Simulation summary

Calculations on CsSnClIBr in P4/mmm (+2.4% uniaxial strain along [100], other dimensions held) with DFT-PBEsol (remark: doubtful: the gap is so narrow that the bands may be inverted) yield a mean electron mass of 0.07 m_e. Calculations on Si3GeSn2 in Imm2, #44 (biaxially strained by +2% in the (001) plane) with DFT-r2SCAN yield a lattice constant a of 4.182 Å, a lattice constant b of 4.211 Å, a lattice constant c of 17.41 Å, a density of 4.272 g/cm³, a mean distance to the nearest neighbour of 2.503 Å and a shortest distance from Sn to its first shell of neighbours of 2.591 Å. With DFT (LDA), we obtain for Sc2AlP3 in P-6m2, #187 (P = 2.5 GPa) a density of states within about 0.2 eV of the Fermi level of 0.191 states/eV per atom. With DFT-PBE, we obtain for ilmenite-type MnGeO3 in R-3, #148 (+2.4% biaxial strain parallel to (0001), zero out-of-plane strain) a largest spin moment on one atom of 4.787 μB. In the lab, MnGeO3 (R-3) shows an ordered moment of 4.6 μB (for Mn, at 4.2 K, by neutron diffraction, on a powder). With DFT-PBE, we obtain for CdZn4S4Te in R3m, #160 (biaxially strained by +1% in the (0001) plane) an energy relative to the unstrained cell of 1.348 meV/atom and a mean in-plane stress, positive in tension of 1.091 GPa. With DFT-r2SCAN, we obtain for BaPbSn2O6 in P4/mmm a mean electron mass of 0.25 m_e. With DFT-r2SCAN, we obtain for Hf4Ni7Ge6 in Im-3m, #229 (+0.8% [001] uniaxial strain) a density of 10.73 g/cm³, a mean distance to the nearest neighbour of 2.514 Å, a shortest distance from Ge to its first shell of neighbours of 2.432 Å, a longest distance from Ge to its first shell of neighbours of 2.493 Å and a mean transverse strain of -0.271 %. Calculations on Al5P4As in I-4, #82 with DFT-PBEsol (remark: doubtful) yield a mean electron mass of 0.32 m_e. With DFT-PBEsol, we obtain for In5BN4P2 in P3m1, #156 (+2% biaxial strain parallel to (0001), zero out-of-plane strain) a theoretical band gap of 0.00 eV. Calculations on SnWO5 in Pmm2, #25 with DFT-PBEsol yield a theoretical band gap of 0.24 eV. Calculations on Mg3PAs in Pmm2, #25 (biaxially strained by +1.5% in the (010) plane) with HSEsol yield a theoretical smallest direct gap of 1.938 eV. Calculations on K2BaSnO4 in C2/m, #12 (biaxially strained by +3.6% in the (100) plane) with DFT-PBE yield a theoretical smallest direct gap of 1.709 eV. Calculations on MgPdGa6 in P4/mmm, #123 with MACE-MPA-0 (machine-learned potential) yield a lowest optical phonon at the zone centre (negative if imaginary) of 38.46 cm⁻¹. Calculations on CoAsP in P21, #4 (biaxially strained by -1.2% in the (001) plane) with DFT-PBE (remark: doubtful) yield a strain normal to the (001) plane of 0.736 %. Calculations on orthorhombic FeTe2 with DFT-PBEsol yield a shear modulus (Hill average) of 81.72 GPa, a Young's modulus (Hill average) of 196.8 GPa, a Poisson's ratio (Hill average) of 0.204, a longitudinal speed of sound in a polycrystal of 5.102 km/s, a transverse speed of sound in a polycrystal of 3.110 km/s and an elastic Debye temperature of 374.4 K. With rSCAN, we obtain for Ni3PdSi4 in Pm, #6 (+2.4% [010] uniaxial strain) a volume of 12.7 Å³/atom. With DFT-PBEsol, we obtain for SrTiO3 in P63/mmc, #194 an energy of formation of -3.21 eV/atom. In the lab, SrTiO3 (cubic, Pm-3m) shows a formation enthalpy of -1684 kJ/mol, or -3.491 eV/atom. Calculations on Ba2HfPbO6 in P4/mmm with MACE-MPA-0 (machine-learned potential) yield a shear modulus (Hill average) of 71.14 GPa, a Young's modulus (Hill average) of 179.8 GPa, an elastic constant C11 of 237.8 GPa, an elastic constant C12 of 72.37 GPa, an elastic constant C13 of 72.29 GPa and an elastic constant C33 of 233.3 GPa. With MACE-MPA-0 (machine-learned potential), we obtain for MgZnO2 in P3m1, #156 (shear strain of +1.5% between the [1-100] and [11-20] directions) a lowest optical phonon at the zone centre (negative if imaginary) of 127.6 cm⁻¹. With PET-OMAD-S (machine-learned potential), we obtain for InScN2 in P3m1 an elastic constant C44 of 43.89 GPa. With MACE-MPA-0 (machine-learned potential), we obtain for Fe15Co in Pm-3m, #221 (+1% [001] uniaxial strain) an energy relative to the unstrained cell of 0.656 meV/atom and a uniaxial stress, positive in tension of 1.752 GPa. Calculations on TiSSe in P3m1, #156 (using the HfSSe cell parameters) with rev-vdW-DF2 yield a bulk modulus of 15 GPa. Calculations on Pd2TeSe3 in P21, #4 (biaxially strained by -1.5% in the (010) plane) with MACE-MPA-0 (machine-learned potential) yield a volume of 21.4 Å³/atom. Calculations on KCdLuH6 in P3m1, #156 with DFT-PBEsol (remark: without LO-TO splitting) yield a top optical phonon of 1434 cm-1. Calculations on rhombohedral Sb (biaxially strained by -0.5% in the (0001) plane) with PET-OMAD-S (machine-learned potential) yield a lowest optical phonon at the zone centre (negative if imaginary) of 94.91 cm⁻¹. Calculations on Bi2Te2S in R-3m (+1.2% biaxial strain in the (0001) plane) with DFT-HSE06 yield a theoretical smallest direct gap of 0.351 eV. In experiments on unstrained Bi2Te2S (R-3m), the band gap is 0.22 eV (polycrystal, from the Seebeck coefficient against temperature). With DFT-PBE, we obtain for HfTi2VO8 in Cmmm, #65 (biaxially strained by +1.6% in the (010) plane) (remark: doubtful: the average over energy may be far from the value at the Fermi level itself, and can even change the other way) a density of states within about 0.4 eV of the Fermi level of 0.268 states/eV per atom and a spin polarisation near the Fermi level of 94.89 %. With DFT-r2SCAN, we obtain for GaAlB2N4 in Amm2, #38 (+1% [100] uniaxial strain) a hole mass (harmonic mean over directions) of 0.615 m_e, an energy relative to the unstrained cell of 1.190 meV/atom and a uniaxial stress, positive in tension of 4.823 GPa. With SevenNet-l3i5 (machine-learned potential), we obtain for La2Au4ZnGe in R-3m (remark: without LO-TO splitting) a top optical phonon of 188 cm-1. With PET-OMat-S (machine-learned potential), we obtain for WMoN2 in P-3m1, #164 a bulk modulus of 350 GPa. Calculations on NbSi2 in Cmcm, #63 with DFT-PBEsol yield a theoretical band gap of 0.00 eV. As measured, NbSi2 (P6222) has a band gap of 0 eV (a metal, no gap). With PW91, we obtain for PbFe2TiO6 in R3 (on the lattice of PbFe2SnO6) a hole mass (harmonic mean over directions) of 1.824 m_e and a largest spin moment on one atom of 3.800 μB.